Calculated properties

trigonal W4V2CN5 in P3m1 by HSE06 hybrid DFT (remark: doubtful: it includes the strain energy of another functional's geometry) -> E_f -0.35 eV per atom
cubic MoSTe in F-43m by SCAN -> DOS near E_F (about ±0.4 eV) 0.653 states/eV per atom
rhombohedral Mg6ZnSe3Te4 in R3m by r2SCAN meta-GGA -> electron effective mass m* 0.19 m_0
Be2SnGeAs4 in I-4 by HSE06 hybrid DFT (remark: without LO-TO splitting) -> highest Γ-point phonon frequency 554 cm⁻¹
rhombohedral Zn2AlBiO6 in R3 by MACE-MPA-0 (machine-learned potential) -> volume 11.3 Å3/atom
tetragonal MgCeSn in I4/mmm, under biaxial strain of +3% in the (100) plane, other dimensions fixed by DFT (PBEsol) -> DOS near E_F (about ±0.2 eV) 3.050 states/eV per atom, spin polarization near E_F 79.71 %, largest atomic spin magnetic moment 0.824 μB, strain energy per atom 18.17 meV per atom, mean biaxial stress (tension positive) 3.361 GPa [experimental value: unstrained MgCeSn (Pnma): ordered moment 1.45 μB (for Ce, 2 K, neutron powder diffraction)]
tetragonal ScAl2N3 in I-4m2, uniaxial strain ∥ [100]: -1.5% by GAM -> calculated E_gap 2.53 eV
rock-salt ZrN in Fm-3m, biaxially strained by -1.5% in the (111) plane by r2SCAN meta-GGA -> intrinsic resistivity at 300 K 13.8 uOhm cm [experimental value: unstrained ZrN (fcc, Fm-3m): resistivity 21 μΩ cm]
cubic Ba2InAsO6 in Fm-3m by LAK -> E_f -2.34 eV per atom
tetragonal RbLiMgTe2 in I-4m2 by DFT (PBEsol) -> calculated E_gap 2.24 eV
rhombohedral NiO in R-3m, uniaxial strain ∥ [11-20]: -2.25% by HSE06 hybrid DFT (remark: doubtful: the k-points may have missed a band edge, or a crossing of bands) -> calculated E_gap 4.58 eV [experimental value: unstrained NiO (R-3m): band gap 4.0 eV (powder, O K-edge x-ray emission and absorption)]
ZrNbSe4 in I-4m2, -1.5% uniaxial strain along [001] by DFT (PBEsol) -> mean transverse normal strain 0.087 %